* Cu3MgFe2O8 (space group R-3m): r²SCAN modulus of elasticity in shear 58 GPa, Young's modulus 158 GPa
* gadolinium zirconate pyrochlore: r²SCAN modulus of elasticity in shear 95 GPa, Young's modulus 242 GPa [lab value: shear modulus = 80 GPa (powder), Young's modulus = 236 GPa (ultrasonic pulse-echo)]
* ScFe8In4 (space group #139): r²SCAN modulus of elasticity in shear 54 GPa, Young's modulus 140 GPa
* Ba2MgF6 (space group #139): r²SCAN modulus of elasticity in shear 37 GPa, Young's modulus 94 GPa